Benchmark for K4Sn9 (P21/c)

Volume
- calculated, r²SCAN: 38.7 Å³/atom
- experiment: 37.56 Å³/atom (293 K, diffraction)